Calculated properties

## diindium pentatelluride (I4/m)
PET-OMat-S+D3(BJ) (machine-learned potential) results
V/N: 33.5 Å³/atom
experiment: In2Te5 (C2/c): volume 35.19 Å³/atom (diffraction)

## Cd3CS (Pmmm)
DFT (PBE) results
V/N: 20.7 Å³/atom

## lutetium aluminum niobium oxide Lu$_4$AlNbO$_{10}$ (Cc), +1.5% biaxial strain in the (001) plane
MACE-MPA-0 (machine-learned potential) results
V/N: 14.5 Å³/atom

## Ta2Cr2TiC5 (I4/mmm)
SevenNet-l3i5 (machine-learned potential) results
V/N: 10.1 Å³/atom

## barium zirconium titanium sulfide Ba$_2$ZrTiS$_6$ (P$\bar{3}$m1), -2.4% biaxial strain in the (11-20) plane
PET-OMat-S (machine-learned potential) results
V/N: 24.1 Å³/atom

## ScGe2SbTe5 (P3m1)
rev-vdW-DF2 results
V/N: 29.2 Å³/atom

## Mo2 Re2 S3 Te5 (Pm)
PBE+D3(BJ) results
V/N: 21.9 Å³/atom

## indium gallium phosphide InGa$_4$P$_5$ (Imm2), +4.5% uniaxial strain along [100]
DFT (PBE) results
V/N: 22.4 Å³/atom

## RuCoNi intermetallic (C2/m), +1.5% uniaxial strain along [010]
DFT (PBEsol) results
V/N: 11.5 Å³/atom

## MoPtSe4 (C2/m)
r2SCAN+rVV10 results
V/N: 21.4 Å³/atom

## B2 PdAl (Pm$\bar{3}$m)
DFT (r2SCAN) results
V/N: 14.2 Å³/atom

## potassium strontium orthovanadate (Pnma), +3% biaxial strain in the (100) plane
DFT (PBE) results
V/N: 16.8 Å³/atom
experiment: unstrained KSrVO4 (Pnma): volume 15.30 Å³/atom (diffraction)

## carborundum (P6$_3$/mmc)
DFT (PBE) results
V/N: 8.5 Å³/atom
experiment: SiC (R3m): volume 10.33 Å³/atom (diffraction)

## hafnium vanadium oxide HfVO$_4$ (Cmmm), +1.6% uniaxial strain along [100]
DFT (PBE) results
V/N: 11.6 Å³/atom

## samarium manganese iron silicide SmMn$_3$FeSi (P6/mmm)
DFT (PBE) results
V/N: 15.1 Å³/atom

## ScAlO3 (R3m)
MACE-MPA-0 (machine-learned potential) results
V/N: 10.6 Å³/atom
experiment: ScAlO3 (Pnma): volume 9.30 Å³/atom (diffraction)